DFT results

Pd33Se4 (space group Amm2) / r2SCAN+rVV10 (remark: the magnetic order is undecided) / maximum local moment m_max: 0.45 Bohr magnetons / magnetic polarization J: 0.16 T / magnitude of the spin polarisation P at the Fermi energy: 55 % / energy gain of the FM state over the most stable alternative spin configuration: 0.0 meV per magnetic atom
TiVN (space group I-4m2) / DFT (r2SCAN) / maximum local moment m_max: 0.79 Bohr magnetons / magnetic polarization J: 0.08 T / magnitude of the spin polarisation P at the Fermi energy: 12 % / energy gain of the FM state over the most stable alternative spin configuration: -11 meV per magnetic atom
Nb10O23 (space group C2/m) / DFT (r2SCAN) / maximum local moment m_max: 0.09 Bohr magnetons / magnetic polarization J: 0.02 T / magnitude of the spin polarisation P at the Fermi energy: 4 %
LiBa7Ir8F48 (space group P1) / DFT (r2SCAN) (remark: the magnetic order is undecided) / maximum local moment m_max: 0.66 Bohr magnetons / magnetic polarization J: 0.11 T / magnitude of the spin polarisation P at the Fermi energy: 100 % / energy gain of the FM state over the most stable alternative spin configuration: 0.0 meV per magnetic atom
ThCo (space group Pm-3m) / DFT (r2SCAN) / maximum local moment m_max: 1.54 Bohr magnetons / magnetic polarization J: 0.29 T / magnitude of the spin polarisation P at the Fermi energy: 30 % / energy gain of the FM state over the most stable alternative spin configuration: 6 meV per magnetic atom
Ba6NiBi2 (space group Amm2) / DFT (r2SCAN) / maximum local moment m_max: 0.48 Bohr magnetons / magnetic polarization J: 0.00 T / magnitude of the spin polarisation P at the Fermi energy: 0.00 % / energy gain of the FM state over the most stable alternative spin configuration: -48 meV per magnetic atom
CuMnS2 (space group C2/m) / DFT (r2SCAN) / maximum local moment m_max: 4.03 Bohr magnetons / magnetic polarization J: 0.75 T / magnitude of the spin polarisation P at the Fermi energy: 100 %
TlFe(BO3)(NO3) (space group R3) / r2SCAN+U+rVV10 / maximum local moment m_max: 3.86 Bohr magnetons / magnetic polarization J: 0.00 T / energy gain of the FM state over the most stable alternative spin configuration: -12 meV per magnetic atom
Ba7Zn2Bi (space group P1) / DFT (r2SCAN) / maximum local moment m_max: 0.36 Bohr magnetons / magnetic polarization J: 0.00 T / magnitude of the spin polarisation P at the Fermi energy: 18 % / energy gain of the FM state over the most stable alternative spin configuration: -82 meV per magnetic atom
Lu2N (space group P-6m2) / DFT (r2SCAN) (remark: the magnetic order is undecided) / maximum local moment m_max: 0.29 Bohr magnetons / magnetic polarization J: 0.09 T / magnitude of the spin polarisation P at the Fermi energy: 12 % / energy gain of the FM state over the most stable alternative spin configuration: 0.0 meV per magnetic atom
Ni3RhPt2 (space group P2/m) / DFT (r2SCAN) / maximum local moment m_max: 1.01 Bohr magnetons / magnetic polarization J: 0.64 T / magnitude of the spin polarisation P at the Fermi energy: 54 % / energy gain of the FM state over the most stable alternative spin configuration: 23 meV per magnetic atom
Ni11Pt20Cu4Au4Zn3 (space group C2/m) / DFT (r2SCAN) (remark: the magnetic order is undecided) / maximum local moment m_max: 1.13 Bohr magnetons / magnetic polarization J: 0.32 T / magnitude of the spin polarisation P at the Fermi energy: 45 % / energy gain of the FM state over the most stable alternative spin configuration: 0.0 meV per magnetic atom
KGdHfO4 (space group Pnma) / DFT (r2SCAN) / maximum local moment m_max: 6.83 Bohr magnetons / magnetic polarization J: 0.00 T / energy gain of the FM state over the most stable alternative spin configuration: -4 meV per magnetic atom
ZrMnNi4 (space group F-43m) / DFT (r2SCAN) / maximum local moment m_max: 3.98 Bohr magnetons / magnetic polarization J: 0.78 T / magnitude of the spin polarisation P at the Fermi energy: 44 % / energy gain of the FM state over the most stable alternative spin configuration: 81 meV per magnetic atom
Ir2TiAl (space group I4/mmm) / DFT (r2SCAN) (remark: the magnetic order is undecided) / maximum local moment m_max: 0.31 Bohr magnetons / magnetic polarization J: 0.16 T / magnitude of the spin polarisation P at the Fermi energy: 0.00 % / energy gain of the FM state over the most stable alternative spin configuration: 4.1 meV per magnetic atom
Ca2Cu6Pt7AuO24 (space group P-1) / DFT (r2SCAN) (remark: the magnetic order is undecided) / maximum local moment m_max: 0.62 Bohr magnetons / magnetic polarization J: 0.14 T / magnitude of the spin polarisation P at the Fermi energy: 30 % / energy gain of the FM state over the most stable alternative spin configuration: 0.0 meV per magnetic atom
FeB-type MnB / DFT (r2SCAN) / maximum local moment m_max: 2.15 Bohr magnetons / magnetic polarization J: 1.46 T / magnitude of the spin polarisation P at the Fermi energy: 27 % / energy gain of the FM state over the most stable alternative spin configuration: 114 meV per magnetic atom; vs measured: saturation moment per atom 0.915 μB (FeB type)
1T-CrTe2 (space group P-3m1) / r2SCAN+rVV10 (remark: the magnetic order is undecided) / maximum local moment m_max: 2.96 Bohr magnetons / magnetic polarization J: 0.38 T / magnitude of the spin polarisation P at the Fermi energy: 29 % / energy gain of the FM state over the most stable alternative spin configuration: 2 meV per magnetic atom; vs measured: saturation moment per atom 0.5667 μB
Fe2O3 (space group C2/m) / DFT (r2SCAN) / maximum local moment m_max: 3.73 Bohr magnetons / magnetic polarization J: 0.00 T / energy gain of the FM state over the most stable alternative spin configuration: -417 meV per magnetic atom; vs measured: Fe2O3 (α, corundum, R-3c): ordered moment 5 μB (for Fe); Fe2O3 (γ (maghemite)): saturation magnetisation 0.503 T (0 K)
Ti15S28 (space group R32) / r2SCAN+rVV10 / maximum local moment m_max: 0.16 Bohr magnetons / magnetic polarization J: 0.00 T / magnitude of the spin polarisation P at the Fermi energy: 3 % / energy gain of the FM state over the most stable alternative spin configuration: 4 meV per magnetic atom
Cs2Ti3O6 (space group P-1) / DFT (r2SCAN) / maximum local moment m_max: 0.22 Bohr magnetons / magnetic polarization J: 0.00 T / magnitude of the spin polarisation P at the Fermi energy: 0.00 %
CaPd7 (space group P63/mmc) / DFT (r2SCAN) (remark: the magnetic order is undecided) / maximum local moment m_max: 0.17 Bohr magnetons / magnetic polarization J: 0.10 T / magnitude of the spin polarisation P at the Fermi energy: 34 % / energy gain of the FM state over the most stable alternative spin configuration: 1 meV per magnetic atom
CsCu6O8 (space group C2/m) / DFT (r2SCAN) (remark: the magnetic order is undecided) / maximum local moment m_max: 0.52 Bohr magnetons / magnetic polarization J: 0.04 T
Ca9ReO9 (space group P4/mmm) / DFT (r2SCAN) / maximum local moment m_max: 0.48 Bohr magnetons / magnetic polarization J: 0.00 T / magnitude of the spin polarisation P at the Fermi energy: 0.00 % / energy gain of the FM state over the most stable alternative spin configuration: -26 meV per magnetic atom
HfCo15Ga16 (space group Fm-3m) / DFT (r2SCAN) / maximum local moment m_max: 1.20 Bohr magnetons / magnetic polarization J: 0.06 T / magnitude of the spin polarisation P at the Fermi energy: 8 %
AcFe9Si4 (space group I4/mcm) / DFT (r2SCAN) (remark: the magnetic order is undecided) / maximum local moment m_max: 2.64 Bohr magnetons / magnetic polarization J: 1.34 T / magnitude of the spin polarisation P at the Fermi energy: 12 % / energy gain of the FM state over the most stable alternative spin configuration: 0.0 meV per magnetic atom
orthorhombic KGdF4 / DFT (r2SCAN) (remark: the magnetic order is undecided) / maximum local moment m_max: 6.86 Bohr magnetons / magnetic polarization J: 0.95 T / energy gain of the FM state over the most stable alternative spin configuration: 0.0 meV per magnetic atom
Sc4Nb2C5 (space group P-3m1) / DFT (r2SCAN) (remark: the magnetic order is undecided) / maximum local moment m_max: 0.25 Bohr magnetons / magnetic polarization J: 0.03 T / magnitude of the spin polarisation P at the Fermi energy: 34 % / energy gain of the FM state over the most stable alternative spin configuration: 0.0 meV per magnetic atom
Ni13Pd3B (space group R-3m) / DFT (r2SCAN) / maximum local moment m_max: 0.87 Bohr magnetons / magnetic polarization J: 0.55 T / magnitude of the spin polarisation P at the Fermi energy: 68 % / energy gain of the FM state over the most stable alternative spin configuration: 20 meV per magnetic atom
ScNbFeAl3 (space group R3m) / DFT (r2SCAN) / maximum local moment m_max: 2.60 Bohr magnetons / magnetic polarization J: 0.45 T / magnitude of the spin polarisation P at the Fermi energy: 23 % / energy gain of the FM state over the most stable alternative spin configuration: 4 meV per magnetic atom
LiCa5V3O9 (space group C2/m) / hybrid DFT (HSE06) (remark: the magnetic order is undecided) / maximum local moment m_max: 2.19 Bohr magnetons / magnetic polarization J: 0.00 T / energy gain of the FM state over the most stable alternative spin configuration: -79 meV per magnetic atom
half-Heusler NbCoSb / DFT (r2SCAN) / maximum local moment m_max: 0.62 Bohr magnetons / magnetic polarization J: 0.22 T / magnitude of the spin polarisation P at the Fermi energy: 92 % / energy gain of the FM state over the most stable alternative spin configuration: 21 meV per magnetic atom